Calculated properties

We ran PBE on Sn2GeSiO8 in Pmmm and found that its hole mass (harmonic mean over directions) is 1.551 m_e.

We ran LDA on W2Mo2STe7 in Pm (uniaxial [100] strain of +2%, laterally clamped) and found that its hole mass (harmonic mean over directions) is 2.054 m_e.

We ran PBEsol on CuPt-ordered InGaAs2 in R3m (+1.2% biaxial strain in the (0001) plane) and found that its volume is 26 Å³ per atom.

When beta-CaGe2 is calculated with PBEsol, the bulk modulus is 54 GPa.

We ran PBE+D3(BJ) on InVP2Br2 in P-6m2 (-3% uniaxial strain along [1-100], other dimensions held) and found that its mean distance to the nearest neighbour is 2.596 Å, its shortest distance from V to its first shell of neighbours is 2.364 Å and its longest distance from V to its first shell of neighbours is 2.374 Å.

Experiment gives SrCl2 (Fm-3m) a volume of 28.30 Å³/atom (diffraction). When fluorite-type SrCl2 in Fm-3m is calculated with r²SCAN, the volume is 29 Å³ per atom.

We ran PET-OMAD-S (machine-learned potential) on Hg2Mg2SeSTe2 in Pmm2 and found that its shear modulus (Hill average) is 11.52 GPa, its Young's modulus (Hill average) is 31.71 GPa, its Poisson's ratio (Hill average) is 0.377, its longitudinal speed of sound in a polycrystal is 3.188 km/s, its transverse speed of sound in a polycrystal is 1.417 km/s and its elastic Debye temperature is 154.0 K.

In experiments on SiC (27-layer polytype, R3m), the volume is 10.34 Å³/atom (diffraction). We ran PW91 on 4H-SiC and found that its volume is 10 Å³ per atom.

When Rh2O3(II)-type In2O3 is calculated with LDA (remark: doubtful: it includes the strain energy of another functional's geometry), the energy relative to the Ia-3 structure is 34.82 meV/atom.

When C15 CaPd2 in Fd-3m (on the lattice of EuPd2) is calculated with PBEsol, the density of states within about 0.2 eV of the Fermi level is 0.572 states/eV per atom.

When Au2O3 in Fdd2 is calculated with r²SCAN, the hole mass (harmonic mean over directions) is 2.109 m_e.

When Sn4GeSeTe4 in R3m (P = 1.5 GPa) is calculated with HSE06 (remark: doubtful: the step to a band edge, which was taken from another method's bands, may not hold here), the computed band gap is 0.4 eV.

As measured, NaH (Fm-3m) has a highest zone-centre phonon of 500.3 cm⁻¹ (powder, zone-centre TO phonon). We ran PBEsol on rock-salt NaH (remark: without LO-TO splitting) and found that its top optical phonon is 528 cm⁻¹.

We ran SevenNet-0+D3(BJ) (machine-learned potential) on AuAlF4 in Cmmm (remark: without LO-TO splitting) and found that its top optical phonon is 591 cm⁻¹.

We ran r²SCAN on GaSnC2 in R-3m (P = 7.5 GPa) and found that its volume is 11 Å³ per atom.

When Fe7Co in Immm ((001) biaxial strain, ε = +0.5%) is calculated with MEAM (force field), the energy relative to the unstrained cell is 0.653 meV/atom and the mean in-plane stress, positive in tension is 1.776 GPa.

We ran MACE-MPA-0 (machine-learned potential) on Mn3SnN in P-4m2 and found that its volume is 12 Å³ per atom.

When WMoS4 (alloy, P63/mmc) is measured, the smallest direct gap is 1.85 eV (photoluminescence). We ran GFN1-xTB (tight binding) on WMoS4 in P-3m1 (remark: doubtful: it relaxed to a cell whose proportions differ from the given one's by over 8%) and found that its computed smallest direct gap is 0.987 eV.

When a 2D form of ZrS2 (+4.8% in-plane uniaxial strain perpendicular to the shortest lattice vector) is calculated with HSE06@PBE, the electron affinity is 4.8 eV.

In the lab, InSb (F-43m) shows a bulk modulus of 46.9 GPa. When zinc-blende InSb is calculated with PET-MAD-S 1.6 (machine-learned potential), the bulk modulus is 44 GPa.

We ran PBE on In2GaAlP4 in R3m (-2.4% uniaxial strain along [11-20]) and found that its mean transverse strain is 0.589 %.

We ran PBEsol on InAlO3 in P63/mmc ((0001) biaxial strain, ε = +1%) and found that its static permittivity is 11.

We ran PBEsol on ZrVN2 in P4/mmm (uniaxial [110] strain of +1.5%) and found that its computed band gap is 0.0 eV.

When CsLiCrO4 in F-43m (+3% biaxial strain in the (111) plane) is calculated with r2SCAN+rVV10, the mean electron mass is 3.61 electron masses.

When Ta2SiN in P4/mmm is calculated with PET-OMat-S (machine-learned potential), the lowest optical phonon at the zone centre (negative if imaginary) is -186.8 cm⁻¹.

We ran PET-OMat-S (machine-learned potential) on Sr3Mg3N4 in P2/m and found that its volume is 19 Å³ per atom.

When PbSiCSn in P3m1 is calculated with PET-MAD-S 1.6 (machine-learned potential), the lowest optical phonon at the zone centre (negative if imaginary) is 32.04 cm⁻¹.

When LiSi2N3 in Cmc21 is calculated with PBEsol, the mean electron mass is 0.80 electron masses.

When Pb3Se2Te in C2/c is calculated with LAK (remark: doubtful: it includes the strain energy of another functional's geometry), the energy of formation is -0.6 eV per atom.

Experimentally, unstrained NbC (Fm-3m) has a zone-centre TO phonon of 567 cm⁻¹ (zone-centre optical mode, TO and LO not distinguished). We ran LAK on B1 NbC ((001) biaxial strain, ε = +2.25%) (remark: without LO-TO splitting) and found that its top optical phonon is 505 cm⁻¹.

When Si3Ge5 in Pm is calculated with Tersoff (force field), the volume is 22 Å³ per atom.

We ran PET-MAD-S 1.6 (machine-learned potential) on TiGe2O6 in C2 ((001) biaxial strain, ε = +1.5%) and found that its energy relative to the unstrained cell is 1.046 meV/atom and its mean in-plane stress, positive in tension is 0.743 GPa.